Simulation summary

Within DFT-LDA, MgVRh<sub>2</sub> in No. 225 is found to have a net spin moment of 0.14 μB/atom. Within SCAN, ZrRuCoGe in F-43m is found to have a net spin moment of 0.25 μB/atom. Within GGA-PBEsol, YCo<sub>3</sub>Ni<sub>2</sub> in No. 191 (spins up-up-down) is found to have a net spin moment of 0.00 μB/atom. Within revTPSS, Co<sub>7</sub>Al in No. 225 is found to have a net spin moment of 1.35 μB/atom. Within LDA (VWN), MnPt<sub>7</sub> in No. 139 (+1.5% uniaxial strain along [110]) is found to have a net spin moment of 0.53 μB/atom. Within DFT-LDA, Mn2Ir4GaAl in P4/mmm is found to have a net spin moment of 1.00 μB/atom. NpCl<sub>3</sub> in No. 176 (+1% uniaxial strain along [0001]) was studied in MS0, where its net spin moment equals 1.00 μB/atom. As measured, Mn2CoGe (F-43m) has a saturation moment per atom of 0.7475 μB (polycrystal, 5 K, SQUID). Within rev-vdW-DF2+SOC, Mn<sub>2</sub>CoGe in No. 216 (remark: doubtful) is found to have a net spin moment of 0.75 μB/atom. Mn<sub>2</sub>CoPb in No. 216 (on the lattice of Mn2CoGe) was studied in GGA-PBEsol, where its net spin moment equals 0.76 μB/atom. TiFe<sub>4</sub>Zn in No. 216 (+1.6% biaxial strain in the (110) plane, other dimensions held) was studied in r²SCAN (remark: doubtful), where its net spin moment equals 1.14 μB/atom. YNi<sub>2</sub>O<sub>6</sub> in No. 162 was studied in TPSS, where its net spin moment equals 0.11 μB/atom. Within WC, Fe9Pt in P-6m2 (on the lattice of Ru9Pt) is found to have a net spin moment of 2.45 μB/atom. ScNiO<sub>3</sub> in No. 62 (spins alternating (001) planes) was studied in r²SCAN, where its net spin moment equals 0.00 μB/atom. Within DFT-LDA, Ti<sub>2</sub>Fe<sub>7</sub> in No. 69 is found to have a net spin moment of 1.05 μB/atom. CaCr<sub>2</sub>O<sub>5</sub> in No. 11 was studied in r²SCAN (remark: not the ground state; doubtful: this method may have relaxed the cell to another structure than the given one), where its net spin moment equals 0.09 μB/atom. LuMn<sub>2</sub>Ge<sub>2</sub> in No. 139 was studied in GGA-PBEsol, where its net spin moment equals 0.76 μB/atom.